First-principles data

compound & space group & system & theory & remark & result & observed \\
\hline
YFe4Al8 & I4/mmm, #139 & neutral iron on the aluminum site (14-fold site), 26-atom host supercell, chemical potentials taken from the elemental phases & GGA-PBEsol & - & E_f 0.90 eV & - \\
MgCu2 & I4_1/amd, #141 & - & r²SCAN & - & D(E) averaged from about 0.4 eV below to about 0.4 eV above EF 0.378 states/eV per atom & - \\
tetragonal tungsten trioxide & P4/ncc, #130 & substitutional vanadium impurity at the tungsten site, on 1 of 8 sublattice sites & GGA-PBEsol & doubtful: the cells may differ in a second way, such as a distortion that only some of them made, so their differences needn't come from the stated change & a 5.370 Å; cell parameter along the c axis 7.618 Å; doped-site bond distance d_avg, averaged over the 5 nearest neighbours 1.853 Å; atomic volume change ΔΩ/Ω0 1.005 % & - \\
(111) fcc barium surface & - & d_slab = 14.3 Å & DFT-LDA & - & γ_surf 0.39 J m⁻² & - \\
spinel FeSc2S4 & - & - & GGA-PBE & - & crystallographic density Dx 3.150 g cm⁻³; average nearest-neighbor distance 2.410 Å; a 10.49 Å; average distance from Sc to its 6 nearest neighbors 2.585 Å & a = 10.501 Å (diffraction) \\
cobalt monophosphide (CoP) & Pnma, #62 & substitutional copper impurity at the cobalt site, on 1 of 16 sublattice sites & DFT-LDA & doubtful: it includes the strain energy of another functional's geometry & energy of substitution 2.19 eV & - \\
silica (SiO2) & Pna2_1, #33 & (010) surface plane, d_slab = 14.3 Å & PW91 & - & computed energy band gap 3.79 eV & bulk SiO2 (phase not stated): band gap 9.0 eV (indirect) \\
MgZnO2 & Cm & Cu substituting for Zn (site 3 of 3), 16.7% Cu & r²SCAN & - & a 10.76 Å; b-axis length 3.274 Å; cell parameter along the c axis 8.794 Å; doped-site bond distance d_avg, averaged over the 4 nearest neighbours 1.974 Å; atomic volume change ΔΩ/Ω0 -0.297 % & - \\
ordered Hf0.2Ti0.2Zr0.6N & Imm2, #44 & - & GGA-PBE & - & D(E) averaged from about 0.4 eV below to about 0.4 eV above EF 0.351 states/eV per atom & - \\
AgCd & - & (11-20)-oriented film, film thickness ~8 Å & GGA-PBEsol & doubtful & D(E) averaged from about 0.2 eV below to about 0.2 eV above EF 0.432 states/eV per atom & - \\
CsLaS2 & R-3m, #166 & - & PET-OMat-S (machine-learned potential) & - & volume per atom 33.1 Å3/atom & - \\
MoSn3S8 & R-3m, #166 & - & GGA-PBE & - & a 7.499 Å; cell parameter along the c axis 17.77 Å & - \\
WTiO4 & P2/c, #13 & - & MACE-MPA-0 (machine-learned potential) & doubtful: it relaxed to a cell whose proportions differ from the given one's by over 8% & volume per atom 11.4 Å3/atom & - \\
LaZnSbS & P4/nmm & Zr substituting for La, 1 in 8 & GGA-PBE & - & energy of substitution 1.85 eV & - \\
cesium iodide (CsI) & - & (110)-oriented film, film thickness ~11 Å & DFT-LDA & - & computed smallest direct gap 3.270 eV & - \\
In2GaN3 & P3m1 & - & r²SCAN+rVV10 & - & formation energy from the elements -0.26 eV/atom & - \\
Hf3Zr2S10 & P-3m1 & - & PBE+D3(BJ) & - & a 3.612 Å; cell parameter along the c axis 28.70 Å & - \\
Ca3Cu2O4Cl2 & I4/mmm, #139 & - & GGA-PBE & - & volume per atom 15.1 Å3/atom & - \\
PbCdSe2 & R-3m, #166 & - & GGA-PBEsol & - & G_Hill 24.87 GPa; modulus of elasticity (Hill average) 65.94 GPa; single-crystal elastic constant C11 94.70 GPa; single-crystal elastic constant C12 46.43 GPa; single-crystal elastic constant C13 49.52 GPa; single-crystal elastic constant C33 87.53 GPa & - \\
wurtzite MgO & P63mc & neutral Mg interstitial, 36-atom cell, Mg-rich & PBEsol+D3 & doubtful: it includes the strain energy of another functional's geometry & E_f 4.25 eV & - \\
ordered Sn0.5Si0.5O2 & C222_1, #20 & - & GGA-PBEsol & - & bulk modulus 9 GPa & - \\
GeSi2N4 & P2_1/m, #11 & - & MACE-MPA-0 (machine-learned potential) & - & volume per atom 11.2 Å3/atom & - \\
zirconium nitride (ZrN) & P6_3/mmc, #194 & (10-10) surface plane, d_slab = 8.2 Å & MACE-MPA-0 (machine-learned potential) & - & γ_surf 2.05 J m⁻² & - \\
In3GaP2As2 & Cm & (010) surface, 10.4 Å film & GGA-PBE & - & EA 4.14 eV & - \\